Experiment gives unstrained GaMn3 (D0_22, I4/mmm) a = 3.91, c = 7.113 Å (polycrystal, annealed at 400 C, XRD Rietveld refinement). Experiment gives unstrained GaMn3 (tetragonal, I4/mmm) a density of 7.184 g/cm³ (300 K, from X-ray cell). According to DFT (r2SCAN), tetragonal GaMn3 (-1% uniaxial strain along [001]) has a lattice constant a of 3.828 Å, a lattice parameter c of 7.239 Å, a mass density of 7.343 g/cc, a mean nearest-neighbour (NN) spacing of 2.634 Å, a shortest Ga nearest-neighbour distance of 2.634 Å and a d_max from Ga to its first coordination shell of 2.707 Å. At the DFT (r2SCAN) level, ordered Mg0.2Cd0.8S0.2Se0.8 [Imm2, #44] shows a lattice constant a of 4.276 Å, a b-axis lattice constant of 4.285 Å, a lattice parameter c of 30.07 Å, a mass density of 4.955 g/cc and a mean nearest-neighbour (NN) spacing of 2.599 Å. At the DFT (r2SCAN) level, C3Si2Ti [P3m1, #156] (at 20 GPa) shows a lattice constant a of 3.058 Å, a lattice parameter c of 7.658 Å, a mass density of 3.751 g/cc, a mean nearest-neighbour (NN) spacing of 1.860 Å, a shortest C nearest-neighbour distance of 1.830 Å and a d_max from C to its first coordination shell of 2.019 Å. According to DFT (r2SCAN), In4GaAs5 [Imm2] has a lattice constant a of 4.255 Å, a b-axis lattice constant of 21.30 Å, a lattice parameter c of 6.019 Å, a mass density of 5.502 g/cc and a mean nearest-neighbour (NN) spacing of 2.569 Å. Experimentally, unstrained Bi2CaMg2 (Al2CaSi2 type, P-3m1) has a density of 5.8 g/cm³ (direct density measurement). Experimentally, unstrained Bi2CaMg2 (trigonal CaAl2Si2-type, P-3m1) has a = 4.724 Å (300 K, powder XRD). At the DFT (r2SCAN) level, Bi2CaMg2 [P-3m1, #164] (+0.75% biaxial strain in the (0001) plane) shows a lattice constant a of 4.783 Å, a lattice parameter c of 7.670 Å, a mass density of 5.537 g/cc, a mean nearest-neighbour (NN) spacing of 3.011 Å, a shortest Bi nearest-neighbour distance of 2.931 Å and a d_max from Bi to its first coordination shell of 3.330 Å. At the DFT (PBEsol) level, La2MgNZn [P4/mmm, #123] (at 4.5 GPa) shows a lattice constant a of 5.011 Å, a lattice parameter c of 4.125 Å, a mass density of 6.117 g/cc, a mean nearest-neighbour (NN) spacing of 2.476 Å, a shortest Mg nearest-neighbour distance of 2.063 Å and a d_max from Mg to its first coordination shell of 2.063 Å. At the DFT (r2SCAN) level, KAlSbH [R3m] shows a lattice constant a of 4.359 Å, a lattice parameter c of 19.06 Å, a mass density of 3.000 g/cc, a mean nearest-neighbour (NN) spacing of 2.191 Å and an average nearest-neighbor distance for aluminum atoms of 1.656 Å. According to DFT (r2SCAN), In2O6SnZn [R3, #146] (-2.4% uniaxial strain along [0001]) has a lattice constant a of 5.429 Å, a lattice parameter c of 13.98 Å, a mass density of 7.113 g/cc, a mean nearest-neighbour (NN) spacing of 2.049 Å, a shortest Zn nearest-neighbour distance of 2.030 Å and a d_max from Zn to its first coordination shell of 2.030 Å. Experimentally, AgF6Ti (P-1) has a = 5.16, b = 5.161, c = 5.675 Å (powder, on the paper's own axes). According to DFT (r2SCAN), AgF6Ti [P-1, #2] (+1% biaxial strain in the (001) plane) has a lattice constant a of 5.121 Å, a b-axis lattice constant of 5.251 Å, a lattice parameter c of 5.489 Å, a mass density of 3.990 g/cc, a mean nearest-neighbour (NN) spacing of 1.899 Å and a shortest Ti nearest-neighbour distance of 1.829 Å. At the DFT (r2SCAN) level, Ba3Sb4Zn2 [C2/m, #12] shows a lattice constant a of 17.91 Å, a b-axis lattice constant of 4.789 Å, a lattice parameter c of 7.705 Å, a mass density of 5.631 g/cc, a mean nearest-neighbour (NN) spacing of 3.013 Å and a β angle of the conventional unit cell of 113.2 degrees. At the r2SCAN+D3(BJ) level, Pt3Se4Te2 [C2/m] shows a lattice constant a of 6.657 Å, a b-axis lattice constant of 11.53 Å, a lattice parameter c of 5.211 Å, a mass density of 9.602 g/cc, a mean nearest-neighbour (NN) spacing of 2.564 Å and a β angle of the conventional unit cell of 90.92 degrees. At the DFT (r2SCAN) level, HIOSr [P6_3mc, #186] (at 1.5 GPa) shows a lattice constant a of 4.222 Å, a lattice parameter c of 11.34 Å, a mass density of 4.393 g/cc, a mean nearest-neighbour (NN) spacing of 1.871 Å, a shortest O nearest-neighbour distance of 0.968 Å and a d_max from O to its first coordination shell of 0.968 Å. According to DFT (r2SCAN), ordered In0.5Ga0.5Sb [P3m1, #156] has a lattice constant a of 4.471 Å, a lattice parameter c of 7.399 Å, a mass density of 5.550 g/cc and a mean nearest-neighbour (NN) spacing of 2.709 Å. At the DFT (r2SCAN) level, ordered AlP0.6As0.4 [Cm, #8] shows a lattice constant a of 13.03 Å, a b-axis lattice constant of 3.930 Å, a lattice parameter c of 9.626 Å, a mass density of 2.924 g/cc, a mean nearest-neighbour (NN) spacing of 2.389 Å and a β angle of the conventional unit cell of 119.5 degrees. At the DFT (PBEsol) level, CaF6NaY [P3, #143] shows a lattice constant a of 5.957 Å, a lattice parameter c of 3.527 Å, a mass density of 4.075 g/cc and a mean nearest-neighbour (NN) spacing of 2.291 Å. At the DFT (r2SCAN) level, Sc4Au3In [R-3m] (at 4.5 GPa) shows a lattice constant a of 4.777 Å, a lattice parameter c of 23.43 Å, a mass density of 9.528 g/cc, a mean nearest-neighbour (NN) spacing of 2.850 Å, a shortest In nearest-neighbour distance of 2.974 Å and a d_max from In to its first coordination shell of 3.263 Å.